Simulation summary

Task: estimate the PBEsol result for NaFeO₆I (No. 149).
Answer: softest optical mode frequency at q = 0 (negative if unstable) 143.3 cm⁻¹

Task: estimate the PBEsol result for La₆InAgZn₄ (No. 139).
Answer: softest optical mode frequency at q = 0 (negative if unstable) 26.80 cm⁻¹

Task: estimate the PBEsol result for NbNiAg (No. 194).
Answer: softest optical mode frequency at q = 0 (negative if unstable) 49.77 cm⁻¹

Task: estimate the rVV10 result for Hf₃STe₃Se₂ (No. 1).
Answer: softest optical mode frequency at q = 0 (negative if unstable) 51.95 cm⁻¹

Q: What does PBEsol give for Zn₄SeSPo₂ (No. 82) (+1% [110] uniaxial strain)?
A: The softest optical mode frequency at q = 0 (negative if unstable) is 48.72 cm⁻¹.

Task: estimate the PBEsol result for Ba₄CaSe₅ (No. 166) (shear strain of +3.38% between the [0001] and [11̄00] directions).
Answer: softest optical mode frequency at q = 0 (negative if unstable) 39.74 cm⁻¹, direction-averaged optical dielectric constant 5.637 and direction-averaged n(0) 2.374

Q: What does PBEsol give for Hf₂CrIn (No. 123) (+2.4% uniaxial deformation along [100], cell otherwise fixed) (remark: doubtful: differences from other cells or methods may come from unequal k-meshes, smearings or other settings)?
A: The softest optical mode frequency at q = 0 (negative if unstable) is 80.96 cm⁻¹.

Task: estimate the PET-OMat-S (machine-learned potential) result for Lu₂TiNbGe₂ (No. 115).
Answer: softest optical mode frequency at q = 0 (negative if unstable) 81.04 cm⁻¹

Q: What does r2SCAN+D3(BJ) give for Mo₃S₃Se₂Te (No. 156) (-0.8% [11̄00] uniaxial strain)?
A: The softest optical mode frequency at q = 0 (negative if unstable) is 20.71 cm⁻¹.

Q: What does r²SCAN give for NbRuCo₂ (No. 123) (shear strain of +1.5% between the [001] and [110] directions)?
A: The softest optical mode frequency at q = 0 (negative if unstable) is 165.6 cm⁻¹.

Task: estimate the PBEsol result for Nb5Cr (Cmmm) (at 5 GPa).
Answer: softest optical mode frequency at q = 0 (negative if unstable) 128.3 cm⁻¹

Task: estimate the r²SCAN result for GaB₃N₃P (No. 160).
Answer: softest optical mode frequency at q = 0 (negative if unstable) 140.3 cm⁻¹

Task: estimate the PET-OMat-S (machine-learned potential) result for BaAg₄As₂ (No. 166).
Answer: softest optical mode frequency at q = 0 (negative if unstable) 39.08 cm⁻¹

Task: estimate the PBEsol result for Ti3MoRu2 (P4/mmm).
Answer: softest optical mode frequency at q = 0 (negative if unstable) 106.0 cm⁻¹

Task: estimate the PBEsol result for B19 WIr (No. 51) (under biaxial strain of +1.6% in the (001) plane, other dimensions fixed).
Answer: softest optical mode frequency at q = 0 (negative if unstable) 86.31 cm⁻¹

Task: estimate the r²SCAN result for NaLi2MoF6 (R-3) (+3% uniaxial strain along [0001], other dimensions held).
Answer: softest optical mode frequency at q = 0 (negative if unstable) 106.5 cm⁻¹

Task: estimate the PBEsol result for In₅P₄Sb (No. 44) (-3.6% biaxial strain parallel to (100)).
Answer: softest optical mode frequency at q = 0 (negative if unstable) 35.06 cm⁻¹

Task: estimate the PBEsol result for Al₄P₃As (No. 160).
Answer: softest optical mode frequency at q = 0 (negative if unstable) 67.00 cm⁻¹, direction-averaged optical dielectric constant 8.605, mean κ_lat (T = 300 K) 43.69 W m⁻¹ K⁻¹, in-plane (⊥ c) lattice thermal conductivity at room temperature 51.80 W m⁻¹ K⁻¹, direction-averaged lattice contribution to the thermal conductivity at room temperature with every element isotopically pure 43.69 W m⁻¹ K⁻¹ and direction-averaged n(0) 2.933

Task: estimate the GFN1-xTB (tight binding) result for GaAl4P5 (I-4).
Answer: softest optical mode frequency at q = 0 (negative if unstable) 117.1 cm⁻¹

Q: What does PBEsol give for MgTaIr2 (Fm-3m)?
A: The softest optical mode frequency at q = 0 (negative if unstable) is 106.5 cm⁻¹.

Task: estimate the PBEsol result for MgCdSSe (Pmm2) (+1.6% biaxial strain in the (010) plane).
Answer: softest optical mode frequency at q = 0 (negative if unstable) 63.16 cm⁻¹, mean κ_lat (T = 300 K) 8.351 W m⁻¹ K⁻¹ and direction-averaged lattice contribution to the thermal conductivity at room temperature with every element isotopically pure 8.636 W m⁻¹ K⁻¹

Task: estimate the r2SCAN+D3(BJ) result for TiSnTaSe₆ (No. 156) (+1% biaxial strain parallel to (101̄0)).
Answer: softest optical mode frequency at q = 0 (negative if unstable) 17.52 cm⁻¹

Q: What does MACE-MPA-0 (machine-learned potential) give for MoIrSi (No. 74)?
A: The softest optical mode frequency at q = 0 (negative if unstable) is -58.65 cm⁻¹.

Q: What does GAM give for MgHf3N4 (Pm-3m)?
A: The softest optical mode frequency at q = 0 (negative if unstable) is 141.9 cm⁻¹.

Q: What does HSE06 give for Pt₅Al₃ (No. 65)?
A: The softest optical mode frequency at q = 0 (negative if unstable) is 44.74 cm⁻¹.

Q: What does PBEsol give for Zn₂SnGeO₆ (No. 146)?
A: The softest optical mode frequency at q = 0 (negative if unstable) is 113.3 cm⁻¹, the direction-averaged optical dielectric constant is 4.680 and the direction-averaged n(0) is 2.163.

Q: What does PBEsol give for CsAlSeS (No. 40) (+1% uniaxial deformation along [001], cell otherwise fixed)?
A: The softest optical mode frequency at q = 0 (negative if unstable) is 27.81 cm⁻¹, the direction-averaged optical dielectric constant is 3.512 and the direction-averaged n(0) is 1.874.

Q: What does PBEsol give for KMg₄Sb₃ (No. 166) (+1% biaxial strain parallel to (0001))?
A: The softest optical mode frequency at q = 0 (negative if unstable) is 48.56 cm⁻¹.

Task: estimate the HSE12s result for layered LiMoO2 (R-3m) (at 4 GPa).
Answer: softest optical mode frequency at q = 0 (negative if unstable) 281.6 cm⁻¹

Task: estimate the EAM (force field) result for Fe₅Pt (No. 65).
Answer: softest optical mode frequency at q = 0 (negative if unstable) 107.4 cm⁻¹

Q: What does r²SCAN give for MgCdZn₂S₄ (No. 121) (-0.75% [110] uniaxial strain)?
A: The softest optical mode frequency at q = 0 (negative if unstable) is 76.13 cm⁻¹, the direction-averaged optical dielectric constant is 4.976 and the direction-averaged n(0) is 2.231.

Task: estimate the PBEsol result for chalcopyrite zinc tin phosphide (+2% biaxial strain parallel to (001)).
Answer: softest optical mode frequency at q = 0 (negative if unstable) 81.62 cm⁻¹, mean κ_lat (T = 300 K) 34.47 W m⁻¹ K⁻¹, in-plane (⊥ c) lattice thermal conductivity at room temperature 33.97 W m⁻¹ K⁻¹, c-axis component of the lattice thermal conductivity tensor at room temperature 35.47 W m⁻¹ K⁻¹ and direction-averaged lattice contribution to the thermal conductivity at room temperature with every element isotopically pure 39.10 W m⁻¹ K⁻¹
In the lab, unstrained ZnSnP2 (I-42d) shows a thermal conductivity of 4.2 W/(m K) (polycrystal, 300 K, flash thermal diffusivity).